Calculated properties

[r2SCAN+rVV10] NaNbSe2 in P63/mmc: mean atomic volume = 20.1 Å^3/atom; vs lab value: volume = 20.10 Å³/atom (diffraction)
[r2SCAN meta-GGA] Ba1 Pb3 Pd1 in I4mm, no. 107: mean atomic volume = 30.0 Å^3/atom
[r2SCAN meta-GGA] B2 Be1 Os5 W2 in P4/mbm, no. 127: mean atomic volume = 12.1 Å^3/atom
[DFT (PBE)] B4 Os4 Rh3 in Fmmm, no. 69: mean atomic volume = 11.5 Å^3/atom
[r2SCAN meta-GGA] Ba2 Cs2 Se1 Sn1 in R-3m, no. 166: mean atomic volume = 49.1 Å^3/atom
[r2SCAN meta-GGA] CoRuP2 in Pmn21: mean atomic volume = 12.5 Å^3/atom
[r2SCAN meta-GGA] La1 Si2 Tc3 in P6/mmm, no. 191: mean atomic volume = 17.3 Å^3/atom
[r2SCAN+rVV10] K1 Se2 Zr1 in P63/mmc, no. 194: mean atomic volume = 25.0 Å^3/atom